Simulation summary

[MACE-MPA-0+D3(BJ) (machine-learned potential)] Na2Li2ZrSO3 (Cm): V/N = 13.1 Å3/atom
[r2SCAN] Sc₄Ir₃ (#166): V/N = 18.6 Å3/atom
[PET-OMat-S (machine-learned potential)] Mo₄RuPt₂Ni (#38): V/N = 14.8 Å3/atom
[PBEsol] YNiAs (#63): V/N = 17.7 Å3/atom
[PBEsol] KFeAlH₆ (#5): V/N = 10.2 Å3/atom
[PBEsol] Cs₂OsCl₅Br (#107): V/N = 29.7 Å3/atom
[SevenNet-0 (machine-learned potential)] Ba3AuAg3 (C2/m): V/N = 34.8 Å3/atom
[vdW-DF-C09] Ca4PtAu (P4/mmm): V/N = 28.7 Å3/atom
[r2SCAN] CaMgIn (#62): V/N = 27.5 Å3/atom
[SCAN+rVV10] 1T-TaS₂ (#164): V/N = 19.3 Å3/atom [measured: TaS2 (Fmm2): volume = 35.06 Å³/atom (diffraction)]
[vdW-DF-C09] AgCuAl (#11): V/N = 14.4 Å3/atom
[r2SCAN] Ti₆FeCo₃Zn₂ (#107) (remark: doubtful): V/N = 14.0 Å3/atom
[PBEsol] Sc₃Sn (#221): V/N = 21.9 Å3/atom
[r2SCAN+D3(BJ)] ordered Si₀.₂₅Ge₀.₇₅S (#8): V/N = 23.5 Å3/atom
[r2SCAN] In₂Au₄BiSb (#38): V/N = 22.4 Å3/atom
[r2SCAN+D3(BJ)] Y₂Sc₄Sn₃O₂ (#139): V/N = 20.8 Å3/atom
[LDA] Y4SnSbS2 (P2/m): V/N = 23.8 Å3/atom
[PBEsol] RbNa₂Ag₃P₂ (#12): V/N = 23.1 Å3/atom
[PBEsol] Ba₄Sn₂SiGe₉ (#8): V/N = 24.5 Å3/atom
[r2SCAN] YIrPtSi2 (P4/nmm): V/N = 16.8 Å3/atom
[LDA] SrIr2In2 (Fmmm): V/N = 21.7 Å3/atom
[PBEsol] BaAu2AgGa (I-4m2): V/N = 23.1 Å3/atom
[SevenNet-l3i5 (machine-learned potential)] La₂Pd₂Sn (#127): V/N = 24.9 Å3/atom
[r2SCAN] Al₃In₃PAs₅ (#1): V/N = 25.0 Å3/atom
[PBEsol] ordered In₀.₆Ga₀.₄Te (#139): V/N = 27.5 Å3/atom
[r2SCAN] Yb2PdIr3 (R-3m) (remark: doubtful: two programs disagree under PBEsol): V/N = 17.5 Å3/atom
[r2SCAN+D4] KBiTe₂ (#166): V/N = 36.7 Å3/atom
[CHGNet 0.3.0 (machine-learned potential)] anatase TiO₂ (#141): V/N = 11.7 Å3/atom [measured: volume = 11.35 Å³/atom (298 K, diffraction)]
[r2SCAN] Y₄Ga₂N (#139): V/N = 23.3 Å3/atom
[HSE06] Ba₂GeO₄ (#40): V/N = 17.9 Å3/atom
[PET-OMat-S (machine-learned potential)] DyRu₂Si₂ (#69): V/N = 16.7 Å3/atom [measured: DyRu2Si2 (I4/mmm): volume = 16.04 Å³/atom (diffraction)]
[PBEsol] Nb3Co8Al (Pmmm): V/N = 11.9 Å3/atom